Calculated properties

sodium metagermanate (Na2GeO3) in Cmc21, orthorhombic (under biaxial strain of -1.5% in the (001) plane) was studied in HSE06@PBE, where its calculated lowest direct band-gap energy E_dir equals 5.212 eV.

Within GW (G0W0@LDA), HgMgI4 in P-4m2, tetragonal is found to have a calculated lowest direct band-gap energy E_dir of 2.912 eV.

Within HSE06@PBE, SnHfSr2O6 in I4/m, tetragonal is found to have a calculated lowest direct band-gap energy E_dir of 5.599 eV.

SnSi3Ge4 in Pmm2, orthorhombic was studied in PBE0, where its calculated lowest direct band-gap energy E_dir equals 1.527 eV.

Within r2SCAN meta-GGA, baddeleyite-type TaNO (uniaxial strain ε = -3.6% along [001]) is found to have a calculated lowest direct band-gap energy E_dir of 2.328 eV. When unstrained TaNO (P21/c) is measured, the smallest direct gap is 2.67 eV (powder, optical).

Within HSE06 hybrid DFT, Cd2Ge2N3Br3 in R3, rhombohedral is found to have a calculated lowest direct band-gap energy E_dir of 0.651 eV.

A 2D sheet of ZnPbTe2 (under an in-plane biaxial strain of +0.5%) was studied in PBE0@PBE, where its calculated lowest direct band-gap energy E_dir equals 2.468 eV.

rutile tin(IV) oxide (under biaxial strain of +1% in the (001) plane) was studied in HSE06@PBE, where its calculated lowest direct band-gap energy E_dir equals 2.252 eV. In experiments on unstrained SnO2 (P42/mnm), the band gap is 3.5 eV (approximate).

Within HSE06@PBE, Zn5CdS5Se in P3m1, trigonal (under biaxial strain of +1% in the (11-20) plane) is found to have a calculated lowest direct band-gap energy E_dir of 2.077 eV.

AuAlSe2 in Pmn21 (+2.4% uniaxial strain along [100]) was studied in PBE+D3(BJ), where its calculated lowest direct band-gap energy E_dir equals 0.501 eV.

SnSi4C5 in R3m, rhombohedral was studied in GGA-PBEsol, where its calculated lowest direct band-gap energy E_dir equals 2.549 eV.

27R-carborundum was studied in GGA-PBEsol, where its calculated lowest direct band-gap energy E_dir equals 3.070 eV. As measured, SiC (cubic, F-43m) has a smallest direct gap of 6.0 eV (300 K).